Crystal  Space group  measured  Theory  Result
IrTe2  P-3m1  IrTe2 (C2): volume 23.77 Å³/atom (100 K, diffraction)  rev-vdW-DF2  volume 24.6 Å³/atom
Ti4Os7IrSi4  P-43m  -  DFT-r2SCAN  largest atomic moment 0.29 μB; magnetisation 0.03 T; size of the spin polarisation at Fermi level 69 %; lead of parallel spins over the best other order 9 meV per magnetic atom